DFT results

compound & symmetry & functional & enthalpy of formation [eV per atom] & expt. \\
\hline
PbFCl-type barium fluoride chloride & - & LAK & -3.74 & - \\
CaWO4 & I41/a & r2SCAN+rVV10 & -2.91 & formation enthalpy = -1645.2 kJ/mol, or -2.8419 eV/atom (scheelite, 298.15 K) \\
gold monoselenide & C2/m & rev-vdW-DF2 & -0.06 & formation enthalpy = -7.9 kJ/mol (monoclinic, 298 K) \\
cubic Laves phase LaRh2 & - & MACE-MPA-0 (a learned potential that was trained on PBE), at its own relaxed structure and not DFT's & -0.70 & - \\
scheelite-type NaIO4 & I41/a & HSE06 hybrid DFT & -0.55 & formation enthalpy = -429.3 kJ/mol, or -0.7416 eV/atom (298.15 K) \\
dipotassium telluride & Fm-3m & AM05 & -0.99 & - \\
B19 TiPd & Pmma & BLYP & -0.55 & - \\
tetragonal sodium tetrathioantimonate & - & r2SCAN-L & -0.91 & - \\
wurtzite-stannite copper cadmium germanium sulfide & - & vdW-DF-cx & -0.43 & - \\
SrIn2O4 & Pnma & RPBE & -1.77 & - \\
RbPb2Cl5 & P2_1/c & rev-vdW-DF2 & -1.56 & - \\
InSb2S4Cl & C2/m & DFT (PBEsol) & -0.51 & - \\
Sc5Sn3 & P63/mcm & vdW-DF2 & -0.51 & - \\
CdI2-type MgI2 & P-3m1 & vdW-DF-cx & -1.09 & formation enthalpy = -86 kcal/mol (298 K) \\
OsAl2 & I4/mmm & HSE06 hybrid DFT & -0.72 & - \\
defect chalcopyrite cadmium indium telluride & I-4 & RPBE & -0.42 & - \\
CeRhAs & Pnma & r2SCAN+rVV10 & -1.24 & - \\
BaCuTeF & P4/nmm & revPBE+D3 & -1.88 & - \\
hexagonal rhenium diboride & P6_3/mmc & MACE-MPA-0 (a learned potential that was trained on PBE), at its own relaxed structure and not DFT's & -0.44 & - \\
stannite-type copper zinc tin selenide & - & r2SCAN, corrected for spin-orbit coupling & -0.47 & Cu2ZnSnSe4 (I-4): formation enthalpy = -391.91 kJ/mol (298 K, calorimetry from elements) \\
K2ZnSn2Se6 & P4/ncc & BEEF-vdW & -0.75 & - \\
Tl2Hg3S4 & C2/c & DFT (PBEsol) & -0.23 & - \\
SrCu2O2 & I4_1/amd & BEEF-vdW & -1.44 & - \\
antimony(III,V) oxide & Pna2_1 & PET-OMATPES (a learned potential that was trained on r2SCAN), at its own relaxed structure and not DFT's & -1.52 & formation enthalpy = -907.5 kJ/mol for Sb2O4 (cervantite, 298.15 K) \\
Bi6Cu3S10I & Pnma & HSE06, corrected for spin-orbit coupling & -0.27 & - \\
cubic Laves phase NbCr2 & - & PET-OMat (a learned potential that was trained on PBE), at its own relaxed structure and not DFT's & -0.04 & formation enthalpy = -5 kcal/mol, or -0.0723 eV/atom (298 K) \\
cotunnite-type SnCl2 & Pnma & MACE-MPA-0 (a learned potential that was trained on PBE), at its own relaxed structure and not DFT's & -1.00 & formation enthalpy = -325 kJ/mol (298 K) \\
Co2MnGe & Fm-3m & MACE-MPA-0 (a learned potential that was trained on PBE), at its own relaxed structure and not DFT's & -0.24 & formation enthalpy = -127 kJ/mol, or -0.328 eV per atom (give or take 0.031, at 298 K, by direct synthesis calorimetry) \\
TlAsSe2 & P2_1/c & optB86b-vdW & -0.23 & - \\
Na3WO4Cl & P4/nmm & PBE0 & -2.13 & - \\
NiO & Fm-3m & LAK & -1.40 & formation enthalpy = -240 kJ/mol (cubic, 298 K) \\
CuSe3Br & Pmna & DFT (PBEsol) & -0.12 & - \\